Calculated properties

Formula, Space group, System, Functional, Remark, Theoretical smallest valence-to-conduction band gap at the same k-point [eV], experiment
zinc-blende SiGe, "F-43m, #216", -, optB88-vdW, -, 1.368, -
Sc2InN3, P-3m1, -, HSEsol, -, 3.292, -
Cd2SSe, P3m1, at 2 GPa, DFT (PBEsol), -, 0.722, -
spinel ZnIn2O4, -, -, HSE06@PBE, -, 2.649, -
Hf2SSe3, "P3m1, #156", under uniaxial strain of -1.2% in the [11-20] direction, DFT-LDA, doubtful: the gap is so narrow that the bands may be crossed or inverted, 0.977, "unstrained Hf2SSe3 (alloy, P-3m1): band gap = 1.35 eV (300 K, optical absorption edge)"
SbBN2, "P-3m1, #164", -, HSE06@PBE, -, 2.712, -
TiO2, "Pnma, #62", -, r2SCANh, -, 4.492, "TiO2 (anatase, I41/amd): smallest direct gap = 3.98 eV (experiment quoted from earlier work)"
BiSbSeTe2, -, "sheet, +1.5% biaxial strain in its plane", PBE0@PBE, -, 1.923, -